Simulation summary

According to Boltzmann equation in the hybrid HSE06, with Ba's mass set to 34.3, cubic BaSnO3 in Pm-3m (temperature: 300, mass of: Ba, mass: 34.3) has a HSE06 Boltzmann-transport mean phonon thermal conductivity at room temperature with mass substitution on one element of 10.71 W/(m·K), a lattice thermal conductivity along the most conductive direction at room temperature from the Boltzmann transport equation (HSE06, atomic mass of one element changed) of 10.71 W/(m·K), a smallest eigenvalue of κ_lat (HSE06, phonon BTE, T = 300 K, one element's mass altered) of 10.71 W/(m·K), a phonon thermal conductivity anisotropy (highest/lowest direction) at room temperature from the Boltzmann equation in HSE06, with mass substitution on one element of 1.00, a directionally averaged lattice thermal conductivity of the isotopically pure crystal at room temperature from the Boltzmann transport equation using HSE06, with an altered atomic mass for one element of 10.88 W/(m·K) and an average phonon linewidth-to-frequency ratio at room temperature from the HSE06 Boltzmann transport equation with the mass of one element altered of 2.08 %. At the r2SCAN level, O4 V1 Zn2 in No. 74 shows a formation energy of -2.04 eV per atom. At the PBEsol level, Cu2 Se2 Te1 in No. 12 shows an average volume per atom of 19.7 Å³ per atom. According to HSE06 with spin-orbit coupling where it matters, at 300 K, ordered Cd0.5Zn0.5GeP2 in No. 82 (carriers: electrons) has a conduction-band DOS effective mass from HSE06 of 0.43 m₀. According to r²SCAN+rVV10, La1 Sr1 Te2 in No. 166 has a G of 26 GPa and a Young's modulus of elasticity of 66 GPa. According to r2SCAN, the (102) face of In5 Pd2 Sc4 in No. 10 has a γ_surf of 1.17 J/m^2. According to HSEsol, Zn5SeS4 in I-4 has an average volume per atom of 19.9 Å³ per atom. At the r2SCAN level, Hg3Tl3S in P21/m shows a Drude plasma frequency calculated with r2SCAN of 3.16 eV, a line resistivity at 8 nm linewidth and 300 K (square cross-section, r2SCAN) of 70.8 uOhm cm, an electrical resistivity due to phonon scattering at 77 K, calculated with Ziman's formula and the r2SCAN functional of 23.12 uOhm cm, a τ_Drude(300 K) of 5.16 fs, a temperature coefficient of the phonon-limited resistivity at room temperature in r2SCAN of 0.336 % per K and a resistivity anisotropy ρ_max/ρ_min (r2SCAN) of 3.63. At the r2SCAN level, the (104) surface of Ni3PtAl4 in P4/mmm (no spin) shows a γ_surf of 1.55 J/m^2. According to r2SCAN, the (201) face of Pb1 Pt1 Te1 in No. 198 has a workfunction of 4.45 eV. According to r²SCAN, on the structure from HSE06+D3, InSe in R3m has a high-frequency dielectric constant calculated with r2SCAN of 7.61. Measurements on it find an electronic permittivity of 7 (layered, along c, reflectivity). At the HSE06 level, Ag3 Cd1 I3 in No. 12 shows a calculated bandgap energy of 1.04 eV. At the perturbation theory (r²SCAN) level, BaLa2O4 in Pnma shows a high-frequency dielectric constant used as input to AMSET of 4.2. According to HSE06, without spin-orbit coupling, Al4 C4 Si1 in No. 186 has a calculated photodiode Eg of 1.93 eV. According to r2SCAN, Nb6Co7 μ phase has a D_calc of 8.94 g/cm³, a decomposition energy ΔEd (compound minus competing phases) of 37 meV per atom, an E_coh of 5.59 eV per atom and a density of states at the Fermi energy of 0.88 per eV per atom. At the r2SCAN level, the (11-21) face of Al1 Mo1 Si1 in No. 153 shows a γ_surf of 2.12 J/m^2. At the Boltzmann equation in the hybrid HSE06, with Na's mass set to 6.9 level, B3 Ca4 N6 Na1 in No. 229 (temperature: 300, mass of: Na, mass: 6.9) shows an average phonon linewidth-to-frequency ratio at room temperature from the HSE06 Boltzmann transport equation with the mass of one element altered of 8.02 %. At the r2SCAN level, Cu1 S8 Sn4 in No. 216 shows an average volume per atom of 22.2 Å³ per atom. According to r2SCAN, orthorhombic Ru2Ge3 has a formation energy of -0.33 eV per atom. According to r2SCAN, La7 Rh5 in No. 12 has an intrinsic London penetration depth from r²SCAN, with any correction for spin-orbit coupling of 88 nm, a coherence length ξ of the defect-free superconductor from r2SCAN, with any correction for spin-orbit interaction of 389 nm, a λ⟨ω²⟩ (r2SCAN, with any SOC correction) of 39 meV² and an Allen–Dynes logarithmic average frequency of 6.4 meV. At the r2SCAN level, stannite Cu2BeSnS4 shows a magnetic moment of 0.00 μB/atom. At the r2SCAN level, monoclinic fergusonite lutetium niobate shows a largest eigenvalue of κ_lat (r2SCAN, phonon BTE, T = 300 K) of 5.56 W/(m·K). According to r2SCAN, BaGeTeO6 in P312 has a piezoelectric d coefficient for hydrostatic loading of 0.0 pC/N, a largest shear component of the piezoelectric tensor dij of 3.0 pC/N and a maximum thickness-shear electromechanical coupling coefficient k² of 0.2 %. According to r2SCAN, alpha-strontium cyanamide in No. 62 has a formation energy of -0.98 eV per atom. As measured, SrCN2 (phase not stated) has a formation enthalpy of -72.5 kcal/mol (298 K).